DFT results

Crystal	Space group	Method	Result	expt.
CdZn3Sb8	C2	HSE06	calculated smallest valence-to-conduction band separation at the same k-point 1.17 eV	-
SnTe	P63mc, #186	HSE06	calculated smallest valence-to-conduction band separation at the same k-point 0.69 eV	SnTe (Fm-3m): band gap = 0.2 eV
Ba2YAlO5	P21/c, #14	HSE06	calculated smallest valence-to-conduction band separation at the same k-point 5.37 eV	-
Ca2Al3O6	P63mc, #186	HSE06	calculated smallest valence-to-conduction band separation at the same k-point 1.99 eV; ρ 2.10 g/cm³; energy above the lowest-energy combination of other phases 108 meV atom⁻¹	-
ZnPtO2	P-4m2	HSE06	calculated smallest valence-to-conduction band separation at the same k-point 1.77 eV; ρ 9.83 g/cm³; energy above the lowest-energy combination of other phases 44 meV atom⁻¹	-
BaInTeI	R3m, #160	HSE06	calculated smallest valence-to-conduction band separation at the same k-point 2.35 eV; calculated band gap in the presence of spin-orbit coupling 2.24 eV	-
CsLuMg6S8	R-3m, #166	HSE06	calculated smallest valence-to-conduction band separation at the same k-point 3.60 eV; ρ 3.05 g/cm³; energy above the lowest-energy combination of other phases 27 meV atom⁻¹	-
wurtz-stannite Cu2HgSiSe4	-	HSE06	calculated smallest valence-to-conduction band separation at the same k-point 1.05 eV; calculated band gap in the presence of spin-orbit coupling 0.99 eV	-